First-principles data

| crystal | symmetry | case | functional | result | lab value |
|---|---|---|---|---|---|
| PdPb2 | I4/mcm | +1.5% biaxial strain in the (001) plane | DFT (r2SCAN) | V/N 24.1 Å³/atom | unstrained PdPb2 (I4/mcm): volume = 22.95 Å³/atom (diffraction) |
| tetragonal TiCo2Ni | P4/mmm | - | optB88-vdW | E_form -0.38 eV atom⁻¹ | - |